Simulation summary

At the DFT-PBE level, tetragonal AlInPt5 (space group P4/mmm) shows a ρ of 15.89 g/cc, a mean nearest-neighbour (NN) spacing of 2.615 Å, a lattice parameter a of 4.022 Å, a c-axis lattice parameter of 7.219 Å and an average distance from the Al site to its 8 nearest neighbors of 2.524 Å.
According to DFT-PBE, orthorhombic CoPtGeSi (space group Pmc2_1) has an atomic volume of 14.3 Å3/atom.
At the DFT (LDA) level, rhombohedral AlScN2 (space group R-3m) shows an atomic volume of 9.5 Å3/atom.
According to DFT (LDA), trigonal GaCaGeH (space group P3m1) (+2% biaxial strain in the (0001) plane) has an atomic volume of 16.9 Å3/atom. As measured, unstrained GaCaGeH (P3m1) has a volume of 17.90 Å³/atom (diffraction).
According to hybrid DFT (HSE06), In5BN6 (space group P31m) has a theoretical direct band gap of 1.125 eV.
At the DFT-PBEsol level, monoclinic TiSi3O8 (space group C2/m) shows a formation energy of -2.81 eV/atom.
At the DFT-PBE level, Ta3NbO10 (space group Pm) (+3% shear strain between [100] and [001]) shows a theoretical bandgap energy of 2.13 eV.
According to PET-OMat-S (machine-learned potential), monoclinic W4Ta (space group C2/m) has an arithmetic mean of the Voigt and Reuss shear moduli of 113.4 GPa, a Hill-averaged Young's modulus of 298.8 GPa, a VRH Poisson's ratio of 0.318, a longitudinal wave velocity of the polycrystalline aggregate of 4.799 km s⁻¹, a transverse sound velocity vt of the polycrystalline aggregate of 2.480 km s⁻¹ and a Debye characteristic temperature from elastic data of 324.6 K. In experiments on Ta0.20W0.80 (alloy, A2 (bcc), Im-3m), the Debye temperature is 354 K (calorimetric, low-temperature limit). In experiments on Ta0.2W0.8 (alloy, Im-3m), the Young's modulus is 321 GPa (polycrystal, powder metallurgy, read from smoothed curve).